First-principles data

compound, space group, method, remark, cell volume per atom [Å³/atom], experimental value
ordered CdS0.5Se0.5, P4/mmm, GGA-PBEsol, -, 21.0, -
BaPbGe2, C2/m, PET-OMAD-S (machine-learned potential), -, 27.4, -
magnesium orthostannate, Pbam, SevenNet-0 (machine-learned potential), -, 11.5, -
Al4PAs2Sb, Cm, MACE-MPA-0 (machine-learned potential), -, 23.9, -
Na4Sb4Se7S, R3m, GGA-PBEsol, -, 25.0, -
Ca2Sn2SiGeO10, C2, rigid-ion Morse (force field), -, 12.9, -
Al4Ga2As3I3, Cm, rVV10, -, 29.3, -
cubic strontium fluoride, Fm-3m, PET-MAD-S 1.6+D3(BJ) (machine-learned potential), -, 16.1, volume = 16.26 Å³/atom (diffraction)
Fe2PtNi9, P4/mmm, GGA-PBE, -, 11.5, -
Si3C, R3m, GGA-PBEsol, -, 14.2, -
BiScSb2Se2Te4, Pm, GGA-PBE, -, 33.4, -
TaVN2, P-6m2, SevenNet-0 (machine-learned potential), -, 10.3, -
La4Hf2ZrO12, R-3, MACE-MPA-0 (machine-learned potential), -, 13.9, -
K2TaNbO6, Fm-3m, MACE-MPA-0 (machine-learned potential), -, 13.2, -
tetragonal SrZrO3, I4/mcm, rigid-ion Morse (force field), -, 14.1, SrZrO3 (Pnma): volume = 13.79 Å³/atom (diffraction)
tetragonal zircon bismuth vanadate, -, r²SCAN, -, 14.4, volume = 14.63 Å³/atom (diffraction)
Pb2SeSO6, Pm, SevenNet-l3i5 (machine-learned potential), -, 16.2, -
Si5CSn4, P1, PET-OMat-S (machine-learned potential), -, 23.1, -
HfSTe, P3m1, PBE+D3(BJ), -, 25.1, -
Sr2ZrTiO6, Fm-3m, GGA-PBE, -, 13.3, -
CsKAg4Cl4IBr, Pm, PET-OMat-S+D3(BJ) (machine-learned potential), doubtful: it relaxed to a cell whose proportions differ from the given one's by over 8%, 29.3, -
Li2Al2Se3S, Pm, GGA-PBE, -, 23.0, -
NaLaSn2O6, I-42m, SevenNet-0 (machine-learned potential), -, 13.3, -
TaW6, Fmmm, GGA-PBE, -, 16.4, -
K4HfCS6, Imm2, SevenNet-l3i5 (machine-learned potential), -, 29.4, -
Sc3BTl, Pm-3m, r²SCAN, -, 20.5, volume = 18.47 Å³/atom (diffraction)
Sc4AlInN6, Cmmm, PET-OMAD-S (machine-learned potential), -, 11.0, -
Li3In2, R-3m, GGA-PBE, -, 19.3, volume = 19.18 Å³/atom (diffraction)
Sn2Ge3SiN8, Pm, PET-MAD-S 1.6 (machine-learned potential), -, 13.3, -
BaSrHfTiO6, Pmmm, GGA-PBE, -, 13.5, -
ordered Sn0.25Si0.25Ge0.5, R3m, GGA-PBEsol, -, 24.8, -
rock-salt tin selenide, Fm-3m, AM05, -, 26.4, volume = 27.27 Å³/atom (diffraction)